First-principles data

Task: estimate the r2SCAN-L result for selenium-site bismuth (BiSe) (next to 1 Ba, 3 Sn and 2 Sr) in monoclinic Sn2SrBaSe4 (P2/m, monoclinic) (1 out of 16).
Answer: computed widest gap near the Fermi level 0.819 eV and computed gap between filled and empty levels 0.000 eV

Q: What does MS2 give for CdHg3S3Se (Amm2)?
A: The volume is 27 Å³ per atom.

Task: estimate the r2SCAN meta-GGA result for boron-site oxygen (OB) in tetragonal Ir2BaB2 (I4/mmm, tetragonal) (1 out of 10).
Answer: substitution energy -3.3 eV

Q: What does r2SCAN+D3(BJ) give for sulfur-site phosphorus (PS) (next to 4 Cd) in tetragonal ordered Cd0.75Hg0.25S (P-4m2, tetragonal) (1 out of 16)?
A: The substitution energy is 2.7 eV.

Q: What does DFT-LDA give for a (010) surface slab of Zr2O (thickness ≈ 8 Å)?
A: The work function is 4.0 eV.

Q: What does RS-DDH give for a neutral phosphorus antisite on the gallium site (PGa) in triclinic GaPO2S2 (P1, triclinic) (36-atom host supercell)?
A: The computed widest gap near the Fermi level is 5.082 eV and the computed gap between filled and empty levels is 5.082 eV.

Q: What does N12 give for lutetium-site rhenium (ReLu) in fergusonite lutetium tantalate (C2/c, monoclinic) (25% Re-doped)?
A: The net spin moment of the cell is 2 μB and the largest spin moment on one atom is 1.528 μB.

Q: What does mBEEF give for the (001) surface of orthorhombic Cu3Ag (Imma, orthorhombic) (7.4-Å-thick slab) (remark: doubtful)?
A: The density of states within about 0.2 eV of the Fermi level is 0.380 states/eV per atom.

Task: estimate the MACE-MPA-0 (machine-learned potential) result for ZrOs3B2 (P6/mmm).
Answer: volume 13 Å³ per atom

Q: What does HSE06 hybrid DFT give for the (110) surface of tetragonal InAg2Y3 (P4/mmm, tetragonal) (7.6-Å-thick slab)?
A: The density of states within about 0.2 eV of the Fermi level is 0.862 states/eV per atom.

Task: estimate the r2SCAN meta-GGA result for the (111) surface of cubic cesium hexabromouranate(IV) (Cs2UBr6) (Fm-3m, cubic) (6.4-Å-thick slab) (remark: doubtful: it includes the strain energy of another functional's geometry).
Answer: surface energy 0.1 J/m²

Task: estimate the BEEF-vdW result for silicon-site bismuth (BiSi) in orthorhombic Mg2GeSiN4 (Pmn2_1, orthorhombic) (1 out of 4).
Answer: net spin moment of the cell 0.999 μB and largest spin moment on one atom 0.211 μB

Task: estimate the GGA-PBEsol result for the (001) surface of monoclinic Al2Ge2O7 (C2/c, monoclinic) (13.7-Å-thick slab).
Answer: ionization energy 7.9 eV

Task: estimate the GGA-PBEsol result for the (010) surface of orthorhombic CuAg5 (Amm2, orthorhombic) (8.4-Å-thick slab).
Answer: work function 4.3 eV

Q: What does HSE06 hybrid DFT give for orthorhombic ZnHgCd2Te4 (Pmm2, orthorhombic)?
A: The computed widest gap near the Fermi level is 1.206 eV and the computed gap between filled and empty levels is 1.206 eV.

Task: estimate the DFT-LDA result for the (100) surface of NaAuO2 (Cmcm) (3.6 Å film).
Answer: electron affinity 3.7 eV

Task: estimate the PBEsol+DMFT result for Cu4Al7NiO16 (Cmm2) (close pair).
Answer: largest lasting moment of a d shell in the paramagnet 0.951 μB and largest instantaneous moment of a d shell 1.355 μB

Q: What does PET-OMat-S (machine-learned potential) give for KScTe4 (P4/nbm)?
A: The volume is 33 Å³ per atom.

Q: What does r2SCAN meta-GGA give for tetragonal dizirconium silicide (Zr2Si) (I4/mmm, tetragonal)?
A: The volume is 19 Å³ per atom.
Measurements on Zr2Si (I4/mcm) find a volume of 19.29 Å³/atom (diffraction).

Q: What does WC give for ScCu2Ag3 (Imm2)?
A: The computed band gap is 0.0 eV.

Q: What does GGA-PBEsol give for Pt2Co3Rh5Ni6 (Fmm2)?
A: The computed band gap is 0.0 eV.

Q: What does HISS+SOC give for the (100) surface of tetragonal In2AgAsSe2 (I-4m2, tetragonal) (4.3-Å-thick slab)?
A: The computed smallest direct gap is 1.401 eV.

Q: What does r2SCAN meta-GGA give for monoclinic InNi3Sc4 (C2/m, monoclinic)?
A: The density is 5.657 g/cm³, the mean distance to the nearest neighbour is 2.703 Å and the mean distance from In to its 14 nearest neighbours is 3.041 Å.

Q: What does r2SCAN meta-GGA give for a (110) surface slab of AgIr2Mg3 (approximately 11 Å thick, indexed in the ordered unit cell, with Au on the outermost Ag sites)?
A: The work function is 4.4 eV.

Q: What does r2SCAN+SOC give for calcium-site strontium (SrCa) (14-fold site) in orthorhombic Ga2MgCa5 (Fmmm, orthorhombic) (1 out of 20)?
A: The density of states within about 0.4 eV of the Fermi level is 0.824 states/eV per atom.

Q: What does r2SCAN meta-GGA give for iron-site nickel (NiFe) in L12 PtFe3 (Pm-3m, cubic) (1 out of 24) (remark: doubtful)?
A: The net spin moment of the cell is 72.09 μB.

Q: What does PET-OMat-S (machine-learned potential) give for P substituting for Se in HfSe (I41md) (1 in 18)?
A: The substitution energy is -0.5 eV.

Q: What does r2SCAN+rVV10 give for a neutral O vacancy (site 1 of 3) in Hf3VO8 (C2/m) (36-atom cell)?
A: The net spin moment of the cell is 5 μB and the largest spin moment on one atom is 1.447 μB.

Task: estimate the HISS result for Mg2Si (P-62m).
Answer: density of states within about 0.4 eV of the Fermi level 0.149 states/eV per atom

Q: What does rev-vdW-DF2 give for a 2D sheet of trigonal GeSeTe (P3m1, trigonal) (4 ML) (remark: doubtful)?
A: The work function is 5.3 eV.

Q: What does r2SCAN meta-GGA give for a neutral As-on-Ga antisite (site 1 of 4) in Ga2AlN2As (Pm) (24-atom cell)?
A: The density of states within about 0.4 eV of the Fermi level is 0.058 states/eV per atom.

Q: What does r2SCAN meta-GGA give for Pd substituting for Ir (site 2 of 2) in VCrIr6 (P-6m2) (1 in 18)?
A: The lattice constant a is 5.407 Å, the lattice constant c is 4.306 Å, the mean distance from the doped site to its 12 nearest neighbours is 2.702 Å and the change in volume per atom is 0.170 %.